Simulation summary

r2SCANh run on monoclinic W2Bi4TeO15 [C2/c] finished: formation energy per atom = -1.66 eV atom⁻¹
DFT (r2SCAN) run on monoclinic V4Ti2C5 [C2/m] finished: ρ_calc = 5.35 g/cc, decomposition energy (negative if stable) = 3 meV/atom, energy of cohesion = 6.78 eV atom⁻¹, DOS(E_F) = 0.36 per eV per atom
r2SCAN+rVV10 run on tetragonal AgTa35Te5Se5 [P4] (remark: the magnetic order is undecided) finished: largest local moment = 0.89 μB, μ_0M_s = 0.02 T, magnitude of the spin polarisation of the Fermi-level density of states = 1 %, ferromagnetic stabilization energy relative to the lowest competing magnetic order = 0.0 meV per magnetic atom
DFT-LDA run on orthorhombic In2CdO4 [Pnma] finished: volume per atom = 12.1 Å³ per atom [observed: In2CdO4 (Fd-3m): volume = 13.75 Å³/atom (diffraction)]